DFT results

PET-MAD-S 1.6 (machine-learned potential) run on HfNbO4 (P-4m2, No. 115), +1% biaxial strain in the (001) plane finished: V/N = 11 A^3/atom
PET-OMat-S (machine-learned potential) run on ordered LiGaS0.5Se1.5 (P3m1, No. 156) (remark: doubtful: it includes the strain energy of another functional's geometry) finished: formation energy from the elements = -0.5 eV per atom
PET-OMat-S (machine-learned potential) run on WFeB8 (C2/m, No. 12) finished: minimum optical phonon frequency ω_min at the Γ point (imaginary modes negative) = 181.7 cm^-1
rev-vdW-DF2 run on Ge2As2Te5 (P-3m1, No. 164), +0.5% uniaxial strain along [11-20] finished: a = 4.152 Å, lattice parameter c = 16.64 Å, crystal density = 6.220 g/cm³, average nearest-neighbour interatomic distance = 2.915 Å, shortest Ge nearest-neighbour distance = 2.957 Å, maximum first-shell bond length around germanium = 2.986 Å; vs measured: unstrained Ge2As2Te5 (trigonal, P-3m1): a = 4.084, c = 17.01 Å, density = 6.3 g/cm³ (X-ray density)
DFT (r2SCAN) run on delafossite-type CuTaN2, -3% uniaxial strain along [1-100] (remark: doubtful) finished: CBM effective mass = 0.32 m₀
DFT-LDA run on CaHF (F-43m, No. 216) (remark: doubtful) finished: CBM effective mass = 2.03 m₀
Tersoff (force field) run on C (R-3) finished: bulk modulus K = 419 GPa; vs measured: C (diamond, Fd-3m): bulk modulus = 442 GPa
DFT (PBE) run on ordered W0.875Mo0.125 (C2/m, No. 12), +1.5% biaxial strain in the (001) plane, other dimensions held finished: average nearest-neighbour interatomic distance = 2.761 Å, shortest Mo nearest-neighbour distance = 2.761 Å, maximum first-shell bond length around molybdenum = 2.797 Å
PET-MAD-S 1.6 (machine-learned potential) run on Cs3Bi2Br9 (P-3m1, No. 164), +4.5% uniaxial strain along [1-100] finished: V/N = 40 A^3/atom; vs measured: unstrained Cs3Bi2Br9 (P-3m1): volume = 38.79 Å³/atom (diffraction)
DFT (PBEsol) run on face-centered cubic Rh finished: a = 3.792 Å, crystal density = 12.54 g/cm³, average nearest-neighbour interatomic distance = 2.681 Å; vs measured: a = 3.82 Å (fcc), density = 12.41 g/cm³ (ccp, 293 K)
DFT (PBE) run on 2H-AgGaO2 (P63/mmc) finished: computed bandgap = 0.6 eV; vs measured: AgGaO2 (β, cristobalite type): band gap = 2.18 eV
DFT (PBE) run on monoclinic Nb6C5 finished: shortest C nearest-neighbour distance = 2.115 Å, maximum first-shell bond length around carbon = 2.275 Å
DFT (r2SCAN) run on SnSb2Se2Te2, two-dimensional crystal, +1.6% uniaxial strain along a shortest lattice vector (remark: doubtful) finished: electron affinity χ = 4.4 eV
DFT (PBEsol) run on Mg2ZnO3 (P-3m1, No. 164), +1.6% uniaxial strain along [0001] finished: static dielectric constant = 15
PET-MAD-S 1.6 (machine-learned potential) run on Ti5Se4 (I4/m, No. 87), +1.5% biaxial strain in the (001) plane, other dimensions held finished: total energy per atom referenced to zero strain = 5.049 meV per atom, average of the two in-plane principal stresses (tension taken as positive) = 2.855 GPa
MACE-MPA-0 (machine-learned potential) run on MgZnO2 (R-3m) finished: G_VRH = 76.29 GPa, VRH-averaged elastic modulus E = 197.6 GPa, relative energy E_rel (reference: R3m structure) = 27.70 meV per atom
DFT-LDA run on ordered Sc0.5Ga0.5N (Cm, No. 8), -2.25% biaxial strain in the (001) plane finished: a = 11.07 Å, b-axis lattice constant = 3.278 Å, lattice parameter c = 7.789 Å, crystal density = 5.054 g/cm³, average nearest-neighbour interatomic distance = 1.953 Å, shortest Sc nearest-neighbour distance = 2.011 Å
PET-OMat-S (machine-learned potential) run on TiMoN2 (P3m1, No. 156) (remark: without LO-TO splitting) finished: highest Γ-point phonon frequency = 565 cm^-1
DFT (PBE) run on Cs2CuInBr6 (I4/mmm, No. 139), -0.75% biaxial strain in the (110) plane finished: out-of-plane strain ε_⊥ for the (110) orientation = 0.553 %
DFT (PBEsol) run on InGaS3 (R32, No. 155) finished: bulk modulus K = 86 GPa
MACE-MPA-0 (machine-learned potential) run on ZrHf3O8 (C2/m) finished: V/N = 14 A^3/atom
r²SCAN+D3(BJ) run on AlBN2 (P-6m2, No. 187), at 2 GPa finished: computed min. direct gap = 2.786 eV
RPBE+D3 run on Na2Zn2CSe (P4mm), -1.2% uniaxial strain along [001] finished: computed bandgap = 0.7 eV
DFT (PBE) run on In4AlSbAs6 (C222, No. 21) finished: crystal density = 5.001 g/cm³, average nearest-neighbour interatomic distance = 2.611 Å, a = 6.194 Å, b-axis lattice constant = 18.26 Å, lattice parameter c = 6.208 Å, average nearest-neighbor distance at the 4-coordinate Sb site = 2.806 Å
AM05+U run on CaIn2Se4 (I-4) finished: CBM effective mass = 0.20 m₀
PBE+D3(BJ)+SOC run on cubic SrF2 (Fm-3m), +1% biaxial strain in the (110) plane finished: minimum optical phonon frequency ω_min at the Γ point (imaginary modes negative) = 215.9 cm^-1
DFT (PBEsol) run on FeCo7 (P-6m2, No. 187), +1.6% biaxial strain in the (0001) plane finished: net spin moment = 1.7 μB/atom
DFT (PBE) run on YCo12B6 (R-3m) finished: formation energy from the elements = -0.4 eV per atom
DFT (PBEsol) run on Y5Ni2Bi (I4/mcm, No. 140), +2.4% biaxial strain in the (001) plane (remark: doubtful: the average over energy may be far from the value at the Fermi level itself, and can even change the other way) finished: electronic DOS in a window of about ±0.4 eV centered on the Fermi energy = 1.030 states/eV per atom
r²SCAN+rVV10 run on PbAs2Se2Te2 (R-3m) finished: computed bandgap = 0.5 eV
DFT-LDA run on B2 AuCd (Pm-3m) finished: bulk modulus K = 134 GPa
DFT (PBE) run on TaSi2 (Cmcm, No. 63) finished: crystal density = 8.654 g/cm³, average nearest-neighbour interatomic distance = 2.531 Å, a = 3.564 Å, b-axis lattice constant = 14.27 Å, lattice parameter c = 3.578 Å, average nearest-neighbor distance at the 10-coordinate Ta site = 2.722 Å; vs measured: TaSi2 (P6222): density = 9.14 g/cm³ (given as specific gravity)